crystal	symmetry	functional	volume [Å³ per atom]	measured
PtInGa	F-43m	PBEsol	20	-
face-centered cubic platinum	-	EAM (force field)	15	volume = 15.09 Å³/atom (diffraction)
GaAl2PAs2	Imm2	PET-MAD-S 1.6+D3(BJ) (machine-learned potential)	22	-
TiSnO4	Cmmm	PBE	12	-
cobalt(III) chloride	P63/mcm	rev-vdW-DF2	21	-
Mg2AsI	R3m	PET-OMAD-S (machine-learned potential)	31	-
Mg3Zn2HgO6	C2	PBEsol	13	-
1T-HfS2	P-3m1	LDA	21	-
ordered In1.5Ga0.5AsN	Pm	PET-MAD-S 1.6 (machine-learned potential)	20	-
Si2GeC	P-4m2	PET-MAD-S 1.6 (machine-learned potential)	15	-
ordered Sc0.8Al0.2N	I4/m	PBEsol	11	-
MgZn3S4	P-43m	PBE	21	-